First-principles data

Calculations on Al2CsF7 (space group Cmcm, #63) (compare: mixture) with RPBE yield a volume in RPBE of 16.00 Å³ per atom and a formation energy in RPBE of -3.285 eV per atom.
Calculations on calcium metatantalate (CaTa2O6) (space group Pmc2_1, #26) (compare: structure) with RPBE yield a volume in RPBE of 13.62 Å³ per atom and a formation energy in RPBE of -2.829 eV per atom. Measurements on CaTa2O6 (Pnma) find a volume of 12.41 Å³/atom (diffraction).
Calculations on V4C2N (space group P4122) (compare: mixture) with RPBE yield a volume in RPBE of 10.16 Å³ per atom and a formation energy in RPBE of -0.632 eV per atom.
With RPBE, we obtain for SrCu2GeSe4 (space group Ama2) (compare: mixture) a volume in RPBE of 25.73 Å³ per atom and a formation energy in RPBE of -0.652 eV per atom.
Calculations on Pt2C2O2Cl3 (space group Cm, #8) (compare: mixture) with RPBE yield a volume in RPBE of 33.71 Å³ per atom and a formation energy in RPBE of -0.578 eV per atom.
Calculations on double perovskite Ba2ScNbO6 (space group Fm-3m) (compare: mixture) with RPBE yield a volume in RPBE of 14.61 Å³ per atom and a formation energy in RPBE of -2.928 eV per atom.
With RPBE, we obtain for GaBiO3 (space group Cm, #8) (compare: mixture) a volume in RPBE of 14.38 Å³ per atom and a formation energy in RPBE of -1.340 eV per atom.
Calculations on TiBe2La2O7 (space group P-42_1m, #113) (compare: mixture) with RPBE yield a volume in RPBE of 12.97 Å³ per atom and a formation energy in RPBE of -3.001 eV per atom.
Calculations on lithium hydroxide (LiOH) (space group P4/nmm, #129) (compare: structure) with RPBE yield a volume in RPBE of 11.91 Å³ per atom and a formation energy in RPBE of -1.469 eV per atom. Experimentally, it has a volume of 9.08 Å³/atom (diffraction) and a formation enthalpy of -487.6 kJ/mol, or -1.685 eV/atom (SnO type, 298 K).
Calculations on AlBN2 (space group P2_1/c, #14) (compare: mixture) with RPBE yield a volume in RPBE of 10.05 Å³ per atom and a formation energy in RPBE of -1.012 eV per atom.
Calculations on MnCuF4 (space group I4/mcm, #140) (compare: mixture) with RPBE yield a volume in RPBE of 12.33 Å³ per atom, a formation energy in RPBE of -1.863 eV per atom and a largest moment on an atom in RPBE of 4.34 μB.
Calculations on Li4Ni3GaGe2 (space group R3m) (compare: mixture) with RPBE yield a volume in RPBE of 13.23 Å³ per atom and a formation energy in RPBE of -0.348 eV per atom.
With RPBE, we obtain for alpha-sodium hydroxide (compare: structure) a volume in RPBE of 14.84 Å³ per atom and a formation energy in RPBE of -1.234 eV per atom. Experiment gives NaOH (Cmcm) a formation enthalpy of -426.6 kJ/mol (α, 298 K). Experiment gives NaOH (P21/m) a volume of 10.98 Å³/atom (diffraction).
With RPBE, we obtain for Hf3Ta2Ge3C (space group P63/mcm) (compare: elements) a volume in RPBE of 16.62 Å³ per atom and a formation energy in RPBE of -0.677 eV per atom.
Calculations on LaPt4Cd (space group F-43m) (compare: mixture) with RPBE yield a volume in RPBE of 19.62 Å³ per atom and a formation energy in RPBE of -0.824 eV per atom.
With RPBE, we obtain for tantalum dioxide (TaO2) (space group P2_1/c, #14) (compare: mixture) a volume in RPBE of 12.13 Å³ per atom and a formation energy in RPBE of -2.410 eV per atom. Experiment gives TaO2 (I41/a) a volume of 11.31 Å³/atom (diffraction).